Calculated properties

the study of a defect (r2SCAN+rVV10, against HSE06's band edges) predicts that C on N's site in Sr2ZnN2 in I4/mmm has a defect formation energy at mid-gap under the most favorable growth conditions of 2.66 eV, an E_peak of the acceptor emission of 0.72 eV and a defect capture barrier E_b (classical) of 0.37 eV.

PET-MAD, on a structure that it relaxed and DFT didn't predicts that Pd4In(121) in I4/m has an adsorption energy of atomic oxygen with the structure optimized and evaluated by a machine-learning potential of 1.30 eV, an E_ads(OH) from MLIP relaxation of 0.27 eV and an oxygen adsorption energy minus OH adsorption energy, relaxed and evaluated with a machine-learning interatomic potential of 1.03 eV.

an optimally tuned hybrid (PBE-based, with a spin-orbit correction) predicts that BiCdO2I in Amm2 has a computed E_g^dir − E_g (optimally tuned hybrid) of 0.16 eV.

r2SCAN predicts that SiO2: α-quartz with 3 C added, structure af207e has an energy relative to the initial configuration of -6.22 eV.

r2SCAN+rVV10 gives Rb2TiI6 in Fm-3m an E_form of -1.3 eV atom⁻¹.

VASP (LDA) predicts that Cd knocked out of InSb at −2.5% strain has an energy barrier for return of 0.287 eV and a relaxation volume of the pair of -29.5 Å³.

When RbGeCl3 (P21/m) is measured, the optical gap is 3.9 eV (powder, UV-visible absorption edge). HSE06 gives RbGeCl3 in P21/m a computed band gap of 4.6 eV.

PBEsol gives Co5Ni3Si4 in Pm an average volume per atom of 10 Å³ per atom.

r2SCAN+rVV10 predicts that cubic CsHgCl3 has a ρ of 4.96 g/cm³, an energy relative to competing phases of 7 meV atom⁻¹, an E_coh per atom of 2.59 eV atom⁻¹ and an electronic DOS g(E_F) of 0.04 per eV per atom.

Our DFT code (PBE) predicts that Cu3Pt/Cu(111) at 150 °C has an energy change of the most favourable swap with the second atomic layer of 0.21 eV, an E_ads,CO of -1.37 eV and a C-O bond stretching frequency of CO in the on-top position of 2047 cm^-1.

r2SCAN gives NiRuP in F-43m an average volume per atom of 13 Å³ per atom.

r2SCAN gives TbCu4In in F-43m (remark: 4f moments left out) a net spin moment of 0.0 μ_B/atom.

r2SCAN+rVV10 predicts that caesium silver antimony chloride (Cs2AgSbCl6) in R-3m has a net spin moment of 0.0 μ_B/atom.

r2SCAN gives Na2TiTeO6 in R3 a ρ of 4.26 g/cm³, an energy relative to competing phases of -41 meV atom⁻¹ and an E_coh per atom of 4.74 eV atom⁻¹.

VASP (PBEsol) predicts that B-doped SiGe (5% Ge, [B] = 10^18.5 cm⁻³) grown at 900 °C (remark: an upper limit) has a log10 of the number of compensating elementary charges per cm³ of 12.

r2SCAN predicts that Ac2NiCu in Fm-3m has a net spin moment of 0.0 μ_B/atom.

r2SCAN predicts that YCuSn in P6_3mc has an average volume per atom of 22 Å³ per atom.

VASP (PBEsol with hybrid band edges) predicts that WS2:Nb ([Nb] = 10^19.2 cm⁻³, growth temperature 1100 °C, anion share 0.8) (remark: in holes, at the solubility limit) has a log10 of the doping limit per cubic centimeter of 20.50.

VASP (HSE06 on PBE+U geometries) predicts that the C center in Al24Ga12N36 has a defect level above the VBM of 1.563 eV, a classical barrier for hole capture of 0.518 eV and a radiative electron-capture coefficient C_n of 0.483 10⁻¹³ cm³/s.

r2SCAN gives the (0001) surface of LiYCu2P2 in P-3m1 (another cut) a γ_surf of 0.8 J/m².

HSE06 gives PaN2 in Fm-3m a computed band gap of 0.0 eV.

r2SCAN+rVV10 predicts that AcThSi4 in P6/mmm has an E_form of -0.6 eV atom⁻¹.

PBE predicts that YScCu2 in Fm-3m has an average volume per atom of 19 Å³ per atom.

r2SCAN gives C16 Zr2Ni(211) (nonmagnetic calculation) a γ_surf of 1.9 J/m².

r2SCAN+U gives disodium molybdate (Na2MoO4) in Cmcm a net spin moment of 0.0 μ_B/atom.

r2SCAN predicts that CaBe2Ge2-type YIr2Si2 has a ρ of 10.61 g/cm³, an energy relative to competing phases of 28 meV atom⁻¹, an E_coh per atom of 6.69 eV atom⁻¹ and an electronic DOS g(E_F) of 0.44 per eV per atom.

r2SCAN+rVV10 gives Cs3(HF2)2I in Amm2 a self-trapping energy E_ST of a hole of 0.60 eV, a hole polaron level depth (ε_pol − E_VBM) of 1.68 eV and a hole polaron migration barrier of 0.04 eV.

r2SCAN gives tetragonal pentatungsten trisilicide(211) an E_vac − E_F of 4.6 eV.

r2SCAN gives LaNi4In in F-43m a ρ of 8.92 g/cm³, an E_coh per atom of 4.42 eV atom⁻¹ and an electronic DOS g(E_F) of 0.509 per eV per atom.

r2SCAN+rVV10 gives Al4As2Se3 in Imm2 a net spin moment of 0.0 μ_B/atom.

r2SCAN+rVV10 predicts that Au3Zn3Ga4 in Im-3m has an E_form of -0.2 eV atom⁻¹.

In experiments on CoBe (Pm-3m), the density is 6.307 g/cm³ (X-ray density). r2SCAN predicts that CoBe in Pm-3m has a ρ of 6.62 g/cm³, an energy relative to competing phases of 4 meV atom⁻¹, an E_coh per atom of 4.44 eV atom⁻¹ and an electronic DOS g(E_F) of 0.85 per eV per atom.